Task: estimate the PBE result for iron (Fe) [#139] ((001) plane strained biaxially by +2.4%, remaining dimensions unchanged).
Answer: density of electronic states g(E) within roughly 0.4 eV on either side of the Fermi level 1.421 states/eV per atom, highest Gamma-point phonon wavenumber of the calculated cell 251.4 1/cm, largest local spin magnetic moment μ_spin 1.700 μ_B, strain-induced change in total energy 19.70 meV/atom and average in-plane stress (tensile positive) 11.57 GPa
Measurements on unstrained Fe (γ (fcc), Fm-3m) find an ordered moment of 0.7 μB (for Fe, approximate, metastable γ-Fe at low temperature).

Task: estimate the PBEsol result for Mg2PdZn [P4/mmm] (-2% uniaxial strain along [110]) (remark: without LO-TO splitting).
Answer: highest optical phonon frequency at Γ 292 1/cm

Task: estimate the PBEsol result for CoNi5O6 [#164] (+1.2% (0001) biaxial strain).
Answer: density of electronic states g(E) within roughly 0.4 eV on either side of the Fermi level 0.317 states/eV per atom, degree of spin polarisation around EF -61.85 %, largest local spin magnetic moment μ_spin 2.335 μ_B, strain-induced change in total energy 1.590 meV/atom and average in-plane stress (tensile positive) 2.635 GPa

Q: What does PBE give for rutile-type ZrO2 [P42/mnm]?
A: The volume is 13.1 Å³ per atom.
Experiment gives ZrO2 (P21/c) a volume of 11.70 Å³/atom (diffraction).

Q: What does PET-OMat-S (machine-learned potential) give for Cu4OCl2 [#139] (remark: doubtful: it relaxed to a cell whose proportions differ from the given one's by over 8%)?
A: The volume is 15.9 Å³ per atom.

Task: estimate the PBE result for Nb2AlC MAX phase [#194] (-1.5% (0001) biaxial strain).
Answer: calculated bandgap 0.00 eV
As measured, unstrained Nb2AlC (MAX phase, P63/mmc) has a band gap of 0 eV (a metal, no gap).

Task: estimate the PBE result for Al2AsSb [R3m].
Answer: lattice parameter a 4.230 Å, c lattice constant 20.77 Å, ρ_calc 3.879 g cm⁻³, mean nearest-neighbour distance 2.542 Å, shortest Al–neighbor distance in the first coordination shell 2.488 Å and distance from Al to its farthest first-shell neighbor 2.689 Å

Q: What does PBEsol give for cesium hexabromoselenate (Cs2SeBr6) [#225]?
A: The static εr is 8.2.